First-principles data

PBEsol predicts that rhombohedral Ba2P (R-3m, no. 166) has a V/N of 48.2 Å3/atom.

PET-OMAD-S (machine-learned potential) gives orthorhombic Sn2Zr (Fddd, no. 70) a V/N of 22.1 Å3/atom.

PBE predicts that Ca2VTaO6 (P4/mmm) has a V/N of 12.3 Å3/atom.

r²SCAN gives Li4Ta3NbO12 (R3) a V/N of 10.5 Å3/atom.

MACE-MPA-0 (machine-learned potential) predicts that HfZr2N3 (P-3m1) has a V/N of 12.0 Å3/atom.

r²SCAN gives cubic NiSi2 (Fm-3m, no. 225) a V/N of 13.0 Å3/atom. Measurements on it find a volume of 13.17 Å³/atom (diffraction).

PBEsol predicts that Al3GaP2As2 (Pm) has a V/N of 21.6 Å3/atom.

PET-OMAD-S (machine-learned potential) predicts that rhombohedral Ga2In2P3As (R3m, no. 160) has a V/N of 23.4 Å3/atom.